{"formula": "AlTaO4", "sg": "Cmc21", "case": "-0.75% biaxial strain in the (001) plane", "xc": "DFT (PBEsol)", "cell volume per atom [Å^3/atom]": 11.8, "observed": "unstrained AlTaO4 (C2/m): volume = 11.73 Å³/atom (diffraction)"}
{"formula": "MgZnO2", "sg": "No. 166", "case": "+0.8% equibiaxial strain in (0001)", "xc": "DFT (PBEsol)", "theoretical E_g [eV]": 2.49, "observed": "Mg0.5Zn0.5O (alloy): band gap = 4.5 eV (film, metastable solid solution)"}
{"formula": "zinc-blende SnGe", "xc": "WC", "remark": "doubtful: it includes the strain energy of another functional's geometry", "energy relative to the P2/c phase [meV per atom]": -70.25}
{"formula": "Sr2Pb2ZrSnTi2O12", "sg": "I4mm", "case": "-2% biaxial strain in the (110) plane", "xc": "DFT (PBEsol)", "E_strain [meV per atom]": 10.14, "mean biaxial stress (tension positive) [GPa]": -6.338}
{"formula": "InBNP", "sg": "No. 156", "xc": "SCAN", "cell volume per atom [Å^3/atom]": 13.8}
{"formula": "SbNbCl4I4", "sg": "No. 44", "xc": "PBE+D3(BJ)", "length of lattice vector a [angstrom]": 8.425, "b lattice parameter [angstrom]": 8.997, "length of lattice vector c [angstrom]": 8.396, "mass per unit volume [g cm⁻³]": 4.509, "average nearest-neighbor distance [angstrom]": 2.580}
{"formula": "NaCl-type LaAs", "xc": "revPBE", "remark": "doubtful", "N(E) within ~0.2 eV of E_F [states/eV per atom]": 0.081}
{"formula": "Zn4Te3S", "sg": "No. 215", "xc": "DFT (PBE)", "remark": "doubtful", "conduction-band effective mass [mₑ]": 0.11}
{"formula": "Sb3GaP4", "sg": "No. 8", "xc": "hybrid DFT (HSE06)", "theoretical E_g [eV]": 0.00}
{"formula": "ZrSi5Ge6", "sg": "P3m1", "xc": "DFT (PBE)", "mass per unit volume [g cm⁻³]": 4.013, "average nearest-neighbor distance [angstrom]": 2.441, "length of lattice vector a [angstrom]": 3.976, "length of lattice vector c [angstrom]": 20.17, "average Zr-site bond length (4 nearest neighbors) [angstrom]": 2.658}
{"formula": "AlIn3PSb3", "sg": "R3m", "xc": "DFT (r2SCAN)", "remark": "without LO-TO splitting", "top zone-centre optical mode [cm⁻¹]": 349}
{"formula": "TaNb5As3P3", "sg": "Cm", "case": "+1.2% shear strain between [010] and [001]", "xc": "DFT (PBE)", "theoretical E_g [eV]": 0.00}
{"formula": "Ruddlesden-Popper Sr2SnO4", "sg": "No. 139", "case": "under biaxial strain of +2.4% in the (100) plane, other dimensions fixed", "xc": "rigid-ion Morse (force field)", "remark": "without LO-TO splitting", "top zone-centre optical mode [cm⁻¹]": 737}
{"formula": "Mg3Al", "sg": "Pm-3m", "xc": "DFT (PBE)", "bulk elastic modulus [GPa]": 46}
{"formula": "CaH2O2", "sg": "P-3m1", "xc": "DFT-LDA", "cell volume per atom [Å^3/atom]": 10.0, "observed": "volume = 10.84 Å³/atom (83 K, diffraction)"}
{"formula": "MnTiP2", "sg": "P-3m1", "xc": "DFT (PBE)", "N(E) within ~0.2 eV of E_F [states/eV per atom]": 0.709, "average electron speed at the Fermi level [10⁵ m/s]": 2.961, "near-E_F spin polarization [%]": -17.08, "highest spin moment of any atom [μB]": 2.276}
{"formula": "Cd3Se2Te", "sg": "Cmc21", "case": "-3.6% uniaxial strain along [100]", "xc": "bond-order (force field)", "E_strain [meV per atom]": 4.638, "uniaxial stress (tension positive) [GPa]": -1.715}
{"formula": "LiCo2Sn", "sg": "No. 225", "xc": "DFT (r2SCAN)", "remark": "without LO-TO splitting", "top zone-centre optical mode [cm⁻¹]": 432}
{"formula": "GaBP2", "sg": "P-4m2", "xc": "DFT (PBE)", "mass per unit volume [g cm⁻³]": 3.720, "average nearest-neighbor distance [angstrom]": 2.149, "length of lattice vector a [angstrom]": 3.510, "length of lattice vector c [angstrom]": 10.33, "average B-site bond length (4 nearest neighbors) [angstrom]": 2.063}
{"formula": "RbKBrI", "sg": "No. 123", "case": "+2.4% equibiaxial strain in (001)", "xc": "PBE+D3", "harmonic average of the effective mass of holes over crystal directions [mₑ]": 1.556}
{"formula": "MoWO5", "sg": "No. 51", "xc": "PET-OMat-S (machine-learned potential)", "cell volume per atom [Å^3/atom]": 12.6}
{"formula": "SnGeSeTe", "sg": "No. 31", "case": "under biaxial strain of +3% in the (010) plane, other dimensions fixed", "xc": "PBE0", "theoretical minimum vertical band gap [eV]": 1.581}
{"formula": "WMoSe2Te2", "sg": "P3m1", "xc": "DFT (PBEsol)", "remark": "doubtful: it includes the strain energy of another functional's geometry", "E_form [eV per atom]": -0.37}
{"formula": "TaAlN", "sg": "P4/nmm", "xc": "DFT (PBE)", "cell volume per atom [Å^3/atom]": 13.4}
{"formula": "Ca6PAs3", "sg": "No. 166", "xc": "DFT-LDA", "lowest q = 0 optical phonon frequency ν_opt (minus sign if imaginary) [cm⁻¹]": 30.36}
{"formula": "WReS2Se2", "sg": "P3m1", "xc": "TPSS", "DOS at the Fermi level [states/eV per atom]": 0.531}
{"formula": "MgGeO2", "sg": "No. 12", "xc": "DFT-LDA", "remark": "doubtful: it relaxed to a cell whose proportions differ from the given one's by over 8%", "cell volume per atom [Å^3/atom]": 14.5}
{"formula": "TaMnP", "sg": "No. 129", "xc": "revTPSS", "magnetic moment [μ_B/atom]": 0.55}
{"formula": "Pb3Zr2HfO9", "sg": "No. 6", "xc": "WC", "cell volume per atom [Å^3/atom]": 14.4}
{"formula": "c-BN", "case": "+2% equibiaxial strain in (001)", "xc": "GW (G0W0@PBE)", "theoretical minimum vertical band gap [eV]": 10.48, "observed": "BN (hexagonal (layered), P63/mmc): smallest direct gap = 6.42 eV (film, 300 K, photocurrent excitation spectroscopy)"}
{"formula": "Nb2CIn MAX phase", "xc": "DFT (PBEsol)", "lowest q = 0 optical phonon frequency ν_opt (minus sign if imaginary) [cm⁻¹]": 68.22}
{"formula": "B1 YN", "case": "+1.6% [110] uniaxial strain, lateral dimensions fixed", "xc": "RPBE", "E_strain [meV per atom]": 3.577, "uniaxial stress (tension positive) [GPa]": 4.688}